Within DFT (r2SCAN), Bi2Ba4O in I4mm, no. 107 (remark: without LO-TO splitting) is found to have a highest Γ-point phonon frequency of 223 cm^-1.

Within hybrid DFT (HSE06), Sc3PdGa5 in P-62m is found to have a minimum optical phonon frequency ω_min at the Γ point (imaginary modes negative) of 97.60 cm^-1.

Cu4PdSb in F-43m, no. 216 was studied in DFT-PBEsol (remark: without LO-TO splitting), where its highest Γ-point phonon frequency equals 335 cm^-1.

In5N2PAs2 in Cm, no. 8 was studied in DFT (r2SCAN), where its enthalpy of formation equals -0.13 eV per atom.

Mg2Cd3Se5 in R-3m (+5.4% shear strain between [1-100] and [11-20]) was studied in DFT-PBEsol, where its strain energy equals 7.303 meV/atom and its shearing stress equals 2.010 GPa.

In the lab, SnSe (Pnma) shows a formation enthalpy of -88.7 kJ/mol (298.15 K). tin selenide (SnSe) in P6_3mc, no. 186 was studied in DFT (LDA) (remark: doubtful: it includes the strain energy of another functional's geometry), where its enthalpy of formation equals -0.35 eV per atom.

Experimentally, unstrained Li3N (P6/mmm) has a volume of 11.36 Å³/atom (diffraction). lithium nitride (Li3N) in Pm-3m, no. 221 (uniaxially strained by +3% along [001]) was studied in DFT (LDA), where its volume equals 14.7 Å^3/atom.

Within rSCAN, SnAuSb in F-43m, no. 216 is found to have an enthalpy of formation of 0.04 eV per atom.

CuLaO in P4/nmm, no. 129 (at the lattice parameters of LaAuO) was studied in DFT (r2SCAN), where its average nearest-neighbor distance ⟨dNN⟩ equals 2.563 Å and its mean Cu-site bond distance (CN = 9) equals 3.239 Å.

MgPbSSe in C2/m, no. 12 was studied in DFT (r2SCAN) (remark: doubtful), where its CBM effective mass equals 0.75 mₑ.

Hf4N in Pm-3m, no. 221 (uniaxially strained by -1.5% along [001]) was studied in DFT-PBEsol (remark: without LO-TO splitting), where its highest Γ-point phonon frequency equals 546 cm^-1.

Within DFT (r2SCAN), CsGeO6I in P312, no. 149 is found to have a CBM effective mass of 0.62 mₑ.

Zn5Al3P4 in Cm, no. 8 was studied in hybrid DFT (HSE06), where its volume equals 16.5 Å^3/atom.

NiInF6 in R-3, no. 148 (uniaxially strained by +3% along [0001]) was studied in PBEsol+DMFT, where its maximum long-time d-shell magnetic moment in the paramagnetic phase equals 2.814 Bohr magnetons and its max. d-shell μ_inst equals 2.843 Bohr magnetons.

Pt3Ir3GeSi2 in P-62m was studied in DFT-PBEsol, where its calculated band-gap energy equals 0.00 eV.

Within hybrid DFT (HSE06), Ag2InAlTe4 in I-4 is found to have a CBM effective mass of 0.12 mₑ.

magnesium hexafluorostannate (MgSnF6) in P312, no. 149 was studied in DFT (LDA), where its enthalpy of formation equals -2.98 eV per atom.

Within MACE-MPA-0 (machine-learned potential), NiAs-type MgSe in P63/mmc (+2% biaxial strain in the (0001) plane) is found to have a strain energy of 7.191 meV/atom and a mean in-plane normal stress in the tension-positive convention of 2.645 GPa.

Within PET-OMat-S (machine-learned potential), CsI2 in C2/m is found to have a minimum optical phonon frequency ω_min at the Γ point (imaginary modes negative) of 11.70 cm^-1.

Ge7Sn3 in Imm2 was studied in DFT (r2SCAN), where its minimum optical phonon frequency ω_min at the Γ point (imaginary modes negative) equals 48.42 cm^-1.

GaMoOCl4 in C2, no. 5 was studied in hybrid DFT (HSE06) (remark: doubtful: it includes the strain energy of another functional's geometry), where its enthalpy of formation equals -1.12 eV per atom.

Within DFT (r2SCAN), LaBaTe2 in P4/mmm, no. 123 is found to have a DOS within ~0.2 eV of EF of 0.463 states/eV per atom and an average vF of 5.805 10⁵ m/s.

Au2TaZr5 in P-4m2, no. 115 was studied in hybrid DFT (HSE06), where its DOS within ~0.2 eV of EF equals 0.576 states/eV per atom, its Voigt–Reuss–Hill shear modulus equals 75.37 GPa, its polycrystalline Young's modulus (Hill) equals 191.4 GPa, its c11 equals 264.8 GPa, its c12 equals 69.40 GPa and its c13 equals 73.94 GPa.

Within DFT-PBEsol, BiCd2SbO6 in R-3, no. 148 is found to have a compression modulus of 120 GPa.